{"compound": "Co3Ge5Nd2", "space_group": "Ibam", "method": "DFT (PBE)", "unit cell dimension a [Å]": 9.810, "unit-cell edge length b [Å]": 11.85, "lattice constant c [Å]": 5.903}
{"compound": "SSeZn2", "space_group": "P3m1", "system": "(0001) biaxial strain, ε = +4.5%", "method": "DFT (PBEsol)", "unit cell dimension a [Å]": 4.061, "lattice constant c [Å]": 18.57, "density [g/cm3]": 4.543, "average distance from each atom to its closest neighbor [Å]": 2.386, "shortest S nearest-neighbour distance [Å]": 2.328, "distance from sulfur to the furthest atom in its first coordination sphere [Å]": 2.432}
{"compound": "MoS6Sn2", "space_group": "R-3", "system": "uniaxial strain ε = -1% along [0001]", "method": "rev-vdW-DF2", "unit cell dimension a [Å]": 6.406, "lattice constant c [Å]": 16.34, "density [g/cm3]": 4.509, "average distance from each atom to its closest neighbor [Å]": 2.467, "shortest Sn nearest-neighbour distance [Å]": 2.625, "distance from tin to the furthest atom in its first coordination sphere [Å]": 2.625}
{"compound": "BaHf2O6Sr", "space_group": "P4/mmm", "system": "uniaxial strain ε = -0.5% along [110]", "method": "DFT-LDA", "unit cell dimension a [Å]": 4.084, "lattice constant c [Å]": 8.184, "density [g/cm3]": 8.247, "average distance from each atom to its closest neighbor [Å]": 2.204, "shortest Sr nearest-neighbour distance [Å]": 2.856, "distance from strontium to the furthest atom in its first coordination sphere [Å]": 2.898}
{"compound": "AlGa2InO6", "space_group": "R3", "method": "DFT (PBEsol)", "unit cell dimension a [Å]": 5.078, "lattice constant c [Å]": 13.64, "density [g/cm3]": 6.169, "average distance from each atom to its closest neighbor [Å]": 1.936, "shortest O nearest-neighbour distance [Å]": 1.915, "distance from oxygen to the furthest atom in its first coordination sphere [Å]": 2.263}
{"compound": "NbNi6V", "space_group": "C2/m", "system": "uniaxial strain ε = +1% along [001]", "method": "DFT (PBEsol)", "unit cell dimension a [Å]": 8.071, "unit-cell edge length b [Å]": 3.518, "lattice constant c [Å]": 7.136, "density [g/cm3]": 9.057, "average distance from each atom to its closest neighbor [Å]": 2.478, "shortest Nb nearest-neighbour distance [Å]": 2.540}
{"compound": "MoSeS", "space_group": "P-3m1", "system": "-0.8% biaxial strain in the (0001) plane", "method": "r²SCAN+D3(BJ)", "unit cell dimension a [Å]": 3.207, "lattice constant c [Å]": 25.43, "density [g/cm3]": 6.070, "average distance from each atom to its closest neighbor [Å]": 2.459, "shortest S nearest-neighbour distance [Å]": 2.409, "distance from sulfur to the furthest atom in its first coordination sphere [Å]": 2.410}
{"compound": "MgCdS10", "space_group": "C2/m", "method": "PBE+D3(BJ)", "unit cell dimension a [Å]": 9.032, "unit-cell edge length b [Å]": 8.095, "lattice constant c [Å]": 7.629, "density [g/cm3]": 2.860, "average distance from each atom to its closest neighbor [Å]": 2.149, "lattice angle β of the conventional cell [deg]": 107.8}
{"compound": "HfNbTi2Si4", "space_group": "Pmmm", "system": "-1.6% biaxial strain in the (100) plane", "method": "DFT (PBEsol)", "unit cell dimension a [Å]": 3.684, "unit-cell edge length b [Å]": 4.349, "lattice constant c [Å]": 7.466, "density [g/cm3]": 6.656, "average distance from each atom to its closest neighbor [Å]": 2.611, "shortest Hf nearest-neighbour distance [Å]": 2.670}
{"compound": "CHfNTi", "space_group": "P4/mmm", "system": "uniaxial strain ε = -0.8% along [001]", "method": "DFT (PBEsol)", "unit cell dimension a [Å]": 3.156, "lattice constant c [Å]": 4.335, "density [g/cm3]": 9.705, "average distance from each atom to its closest neighbor [Å]": 2.167, "shortest Hf nearest-neighbour distance [Å]": 2.167, "distance from hafnium to the furthest atom in its first coordination sphere [Å]": 2.232}
{"compound": "CdHfP2", "space_group": "R3m", "system": "under 1 GPa pressure", "method": "DFT (PBE)", "unit cell dimension a [Å]": 4.251, "lattice constant c [Å]": 19.45, "density [g/cm3]": 5.773, "average distance from each atom to its closest neighbor [Å]": 2.477, "mean Cd-site bond distance (CN = 4) [Å]": 2.581}
{"compound": "hexagonal MoP", "system": "under 10 GPa pressure", "lab value": "MoP (WC-type hexagonal, P-6m2) at ambient pressure: a = 3.226 Å (single crystal, 300 K, single-crystal X-ray diffraction); MoP (hexagonal, P-6m2) at ambient pressure: density 7.34 g/cm³ (298 K)", "method": "DFT (PBE)", "unit cell dimension a [Å]": 3.185, "lattice constant c [Å]": 3.167, "density [g/cm3]": 7.578, "average distance from each atom to its closest neighbor [Å]": 2.426}
{"compound": "MoP3TaW", "space_group": "Amm2", "method": "DFT (PBEsol)", "unit cell dimension a [Å]": 3.218, "unit-cell edge length b [Å]": 3.240, "lattice constant c [Å]": 16.87, "density [g/cm3]": 10.45, "average distance from each atom to its closest neighbor [Å]": 2.462}
{"compound": "PtS2", "space_group": "P-3m1", "lab value": "a = 3.55 Å (CdI2 type), density 7.66 g/cm³ (hexagonal, powder)", "method": "PBE+D3(BJ)", "unit cell dimension a [Å]": 3.579, "lattice constant c [Å]": 4.668, "density [g/cm3]": 8.312, "average distance from each atom to its closest neighbor [Å]": 2.392, "shortest Pt nearest-neighbour distance [Å]": 2.392, "distance from platinum to the furthest atom in its first coordination sphere [Å]": 2.392}
{"compound": "GeN8Sn5", "space_group": "Pm", "method": "DFT (PBE)", "unit cell dimension a [Å]": 8.690, "unit-cell edge length b [Å]": 3.403, "lattice constant c [Å]": 8.788, "density [g/cm3]": 5.714, "average distance from each atom to its closest neighbor [Å]": 1.996, "lattice angle β of the conventional cell [deg]": 119.5}
{"compound": "BaCaO6V2", "space_group": "P4/mmm", "system": "spin-polarized, FM", "method": "DFT (PBE)", "unit cell dimension a [Å]": 3.890, "lattice constant c [Å]": 7.756, "density [g/cm3]": 5.309, "average distance from each atom to its closest neighbor [Å]": 2.079}
{"compound": "Mo2SSe3", "space_group": "P-6m2", "system": "(0001) biaxial strain, ε = -1%", "method": "PBE+D3(BJ)", "unit cell dimension a [Å]": 3.212, "lattice constant c [Å]": 25.23, "density [g/cm3]": 6.790, "average distance from each atom to its closest neighbor [Å]": 2.480, "shortest Mo nearest-neighbour distance [Å]": 2.405, "distance from molybdenum to the furthest atom in its first coordination sphere [Å]": 2.523}
{"compound": "Co5HfPr", "space_group": "P63/mmc", "method": "DFT (PBE)", "unit cell dimension a [Å]": 4.889, "lattice constant c [Å]": 20.09}
{"compound": "MoS4W", "space_group": "P-6m2", "method": "PBE+D3(BJ)", "unit cell dimension a [Å]": 3.151, "lattice constant c [Å]": 12.10, "density [g/cm3]": 6.512, "average distance from each atom to its closest neighbor [Å]": 2.403, "shortest S nearest-neighbour distance [Å]": 2.399, "distance from sulfur to the furthest atom in its first coordination sphere [Å]": 2.407}
{"compound": "costibite CoSSb", "space_group": "Pmn21", "system": "(100) biaxial strain, ε = -3%", "lab value": "CoSSb (Pmn21): a = 3.608, b = 4.873, c = 5.852 Å (diffraction, on the paper's own axes); unstrained CoSSb (costibite, Pmn21): density 6.89 g/cm³ (calculated from cell, X-ray)", "method": "DFT (PBEsol)", "unit cell dimension a [Å]": 3.667, "unit-cell edge length b [Å]": 4.644, "lattice constant c [Å]": 5.582, "density [g/cm3]": 7.434, "average distance from each atom to its closest neighbor [Å]": 2.262, "shortest Sb nearest-neighbour distance [Å]": 2.406}
{"compound": "Pb6SSe2Te3", "space_group": "C2", "method": "DFT (PBE)", "unit cell dimension a [Å]": 7.774, "unit-cell edge length b [Å]": 13.61, "lattice constant c [Å]": 7.782, "density [g/cm3]": 7.777, "average distance from each atom to its closest neighbor [Å]": 3.025, "lattice angle β of the conventional cell [deg]": 109.7}
{"compound": "Pb4SSeTe2", "space_group": "Pmm2", "system": "(001) biaxial strain, ε = +0.8%", "method": "DFT (PBE)", "unit cell dimension a [Å]": 4.497, "unit-cell edge length b [Å]": 6.449, "lattice constant c [Å]": 8.931, "density [g/cm3]": 7.662, "average distance from each atom to its closest neighbor [Å]": 3.095, "shortest S nearest-neighbour distance [Å]": 2.973}
{"compound": "AlMg", "space_group": "P2/m", "method": "DFT (PBEsol)", "unit cell dimension a [Å]": 5.116, "unit-cell edge length b [Å]": 2.979, "lattice constant c [Å]": 7.686, "density [g/cm3]": 2.209, "average distance from each atom to its closest neighbor [Å]": 2.897, "lattice angle β of the conventional cell [deg]": 99.21}
{"compound": "O4SiSn", "space_group": "Cc", "method": "DFT (PBE)", "unit cell dimension a [Å]": 12.25, "unit-cell edge length b [Å]": 8.996, "lattice constant c [Å]": 5.122, "density [g/cm3]": 2.713, "average distance from each atom to its closest neighbor [Å]": 1.739, "lattice angle β of the conventional cell [deg]": 113.9}
{"compound": "HfMg2O6Si", "space_group": "R3", "system": "uniaxial strain ε = -1.2% along [0001]", "method": "DFT (PBE)", "unit cell dimension a [Å]": 5.100, "lattice constant c [Å]": 13.51, "density [g/cm3]": 5.750, "average distance from each atom to its closest neighbor [Å]": 1.892, "shortest O nearest-neighbour distance [Å]": 1.788, "distance from oxygen to the furthest atom in its first coordination sphere [Å]": 2.169}
{"compound": "BFe2SiSm", "space_group": "Cmcm", "method": "DFT (PBE)", "unit cell dimension a [Å]": 3.917, "unit-cell edge length b [Å]": 10.48, "lattice constant c [Å]": 6.917}
{"compound": "BiCa2O6Ta", "space_group": "I4/m", "method": "DFT (PBE)", "unit cell dimension a [Å]": 5.836, "lattice constant c [Å]": 8.473, "density [g/cm3]": 6.514, "average distance from each atom to its closest neighbor [Å]": 2.126}
{"compound": "CoNiRuSi6", "space_group": "Imm2", "system": "under 16 GPa pressure", "method": "DFT (PBEsol)", "unit cell dimension a [Å]": 3.684, "unit-cell edge length b [Å]": 5.450, "lattice constant c [Å]": 11.20, "density [g/cm3]": 5.718, "average distance from each atom to its closest neighbor [Å]": 2.269, "shortest Ni nearest-neighbour distance [Å]": 2.272}
{"compound": "HfO9Sr3TiZr", "space_group": "Amm2", "system": "under 6 GPa pressure", "method": "r2SCAN meta-GGA", "unit cell dimension a [Å]": 4.022, "unit-cell edge length b [Å]": 5.671, "lattice constant c [Å]": 17.06, "density [g/cm3]": 6.183, "average distance from each atom to its closest neighbor [Å]": 2.115, "shortest Sr nearest-neighbour distance [Å]": 2.648}
{"compound": "Hg2SSe", "space_group": "P3m1", "system": "-2.4% biaxial strain in the (0001) plane", "method": "DFT (PBEsol)", "unit cell dimension a [Å]": 4.152, "lattice constant c [Å]": 7.123, "density [g/cm3]": 7.999, "average distance from each atom to its closest neighbor [Å]": 2.557, "shortest S nearest-neighbour distance [Å]": 2.523, "distance from sulfur to the furthest atom in its first coordination sphere [Å]": 2.553}
{"compound": "AlFe3Ni3Sb", "space_group": "Amm2", "system": "(001) biaxial strain, ε = -0.75%", "method": "DFT (PBEsol)", "unit cell dimension a [Å]": 4.089, "unit-cell edge length b [Å]": 5.083, "lattice constant c [Å]": 9.156, "density [g/cm3]": 8.592, "average distance from each atom to its closest neighbor [Å]": 2.459, "shortest Al nearest-neighbour distance [Å]": 2.514}
{"compound": "Ca3NiP4Pd6", "space_group": "C2/m", "method": "DFT (PBE)", "unit cell dimension a [Å]": 15.39, "unit-cell edge length b [Å]": 4.048, "lattice constant c [Å]": 9.271, "lattice angle β of the conventional cell [deg]": 125.6}